Benchmark for kieserite-type CoSO4·H2O

Bulk modulus. Measurements give 53 GPa (single crystal, 295 K, single-crystal XRD in a diamond anvil cell). Calculations give 60.9 GPa with r2SCAN+U.

Formation energy. Experiment gives -1199 kJ/mol for CoH2SO5, or -1.381 eV/atom (formation enthalpy, 298.15 K, compiled experimental value). Calculations give -1.32 eV/atom with DFT-r2SCAN, -1.416 eV/atom with r2SCAN+U+rVV10, -1.432 eV/atom with r2SCAN+U, -1.358 eV/atom with r2SCAN+rVV10 and -1.111 eV/atom with DFT-PBE.

Volume. Experiment gives 9.82 Å³/atom (diffraction) and 9.86 Å³/atom (diffraction). Calculations give 9.85 Å³/atom with r2SCAN+U, 9.78 Å³/atom with DFT-r2SCAN, 9.56 Å³/atom with r2SCAN+rVV10, 9.63 Å³/atom with r2SCAN+U+rVV10 and 10.26 Å³/atom with DFT-PBE.